Simulation summary

| compound | symmetry | case | method | remark | result | expt. |
|---|---|---|---|---|---|---|
| PtB | P-3m1 | - | TM | - | formation energy from the elements -0.16 eV/atom | - |
| Hf3SSe4Te | P3m1 | +0.5% uniaxial strain along [11-20] | HSE06+D3(BJ) | - | volume 24.1 Å3/atom | - |
| Mo2STe3 | P-3m1 | -2% biaxial strain in the (0001) plane | BEEF-vdW | without LO-TO splitting | highest Γ-point phonon frequency 396 cm⁻¹ | - |
| KHBrI | Pm | - | PBEsol | - | me* 0.35 m_0 | - |
| Ga5B3N6As2 | No. 156 | - | r2SCAN | - | density of states within about 0.4 eV of the Fermi energy 0.064 states/eV per atom; elastic stiffness constant C11 194.0 GPa; elastic stiffness constant C12 179.3 GPa; elastic stiffness constant C13 13.02 GPa; elastic stiffness constant C33 96.23 GPa; elastic stiffness constant C44 -8.86 GPa | - |
| ordered In0.75Al0.25P | No. 160 | on the lattice of In3AlAs4 | r2SCAN | - | avg. NN distance rNN 2.562 Å; mean distance between the phosphorus site and the 4 closest atoms 2.599 Å | - |
| GaAl2As3 | No. 21 | - | B3PW91 | - | calculated E_gap 2.41 eV | - |
| SbTaO4 | No. 88 | - | HLE16 | - | mean clamped-ion dielectric constant 6.248; polarization-averaged long-wavelength refractive index 2.500; birefringence (ne − no) -0.168 | SbTaO4 (stibiotantalite, Pna21): refractive index = 2.45 (at 589 nm, greatest principal value), size of the birefringence = 0.08 (single crystal, at 589 nm) |
| Al3BN4 | No. 215 | at 3 GPa | r2SCAN+D4 | - | volume 9.0 Å3/atom | - |
| Nb2C (niobium subcarbide) | No. 164 | - | PBEsol | without LO-TO splitting | highest Γ-point phonon frequency 633 cm⁻¹ | - |
| HfAuIn | No. 216 | - | WC | - | bulk elastic modulus 128 GPa | - |
| ordered Sn0.1Ge0.2Si0.7 | No. 160 | - | PET-OMat-S (machine-learned potential) | - | formation energy from the elements 0.07 eV/atom | - |
| A15 vanadium-gallium | - | - | PBEsol | - | unit-cell edge length a 4.722 Å; ρ_calc 7.019 g cm⁻³; avg. NN distance rNN 2.431 Å; minimum first-shell distance around V 2.361 Å; longest V bond length in the first coordination shell 2.892 Å | a = 4.816 Å (A15), density = 6.64 g/cm³ (x-ray lattice parameters) |
| ordered Si0.5Sn0.5 | No. 44 | at 1 GPa | PBEsol on HSE06 bands with spin–orbit coupling | doubtful | one-third of the trace of the electron mobility tensor at room temperature 3223 cm² V⁻¹ s⁻¹ | - |
| BaCaPtGa | No. 160 | - | PBEsol | - | formation energy from the elements -0.65 eV/atom | - |
| AgBa2TlI6 | No. 146 | on the lattice of KBa2TlI6 | r2SCAN | - | mean clamped-ion dielectric constant 3.439; polarization-averaged long-wavelength refractive index 1.854; birefringence (ne − no) -0.019 | - |
| ordered Ge0.25Si0.75 | No. 156 | at 2 GPa | GLLB-SC | - | calculated direct band gap 1.188 eV | - |
| InGa4AsBi4 | No. 160 | - | r2SCAN | without LO-TO splitting | highest Γ-point phonon frequency 232 cm⁻¹ | - |
| CaSnTe2 | No. 166 | - | LDA | doubtful: it includes the strain energy of another functional's geometry | formation energy from the elements -0.91 eV/atom | - |
| Rh5Ge3 | No. 65 | - | PBEsol | - | volume 13.7 Å3/atom | - |
| LuBiO4 | No. 15 | - | r2SCAN+D3(BJ)-ATM | - | volume 12.6 Å3/atom | - |
| FeSi2 | P4/mmm | -1.6% biaxial strain in the (001) plane | MS2 | - | volume 12.0 Å3/atom | unstrained FeSi2 (P4/mmm): volume = 12.88 Å³/atom (diffraction) |
| Al2S2Te | No. 109 | - | TASK | - | directional harmonic mean hole mass ⟨1/mh*⟩⁻¹ 2.070 m_0 | - |
| 1T-PtSe2 | P-3m1 | +1.5% uniaxial strain along [11-20] | HSE12s+SOC | - | density of states within about 0.2 eV of the Fermi energy 0.098 states/eV per atom | - |
| SiSeSF5 | No. 8 | - | HSE06+D3(BJ) | doubtful: the cell and its end members may not have kept one structure | mixing energy relative to SiSe2F5 and SiS2F5 in the C2/m structure -8.565 meV per atom | - |
| Pb2HfTiO6 | No. 44 | at 8 GPa | SevenNet-l3i5+D3(BJ) (machine-learned potential) | - | volume 13.4 Å3/atom | - |
| Y2Pt3Zn | R-3m | - | r2SCAN | - | formation energy from the elements -1.10 eV/atom | - |
| PbCdSn2Se4 | No. 12 | - | PBEsol | - | volume 25.9 Å3/atom | - |
| ScZn2 | No. 191 | -2% biaxial strain in the (0001) plane | PET-OMat-S (machine-learned potential) | without LO-TO splitting | highest Γ-point phonon frequency 233 cm⁻¹ | - |
| Mg2Zn3CdS2Se4 | No. 1 | -4.5% biaxial strain in the (100) plane | DD-RSH-CAM | - | calculated E_gap 3.38 eV | - |
| VNiAs | No. 189 | - | MACE-MPA-0 (machine-learned potential) | - | lowest zone-centre optic mode frequency (negative when imaginary) 113.8 cm⁻¹ | - |
| AgLaYAl | No. 216 | - | MS1 | - | volume 26.2 Å3/atom | - |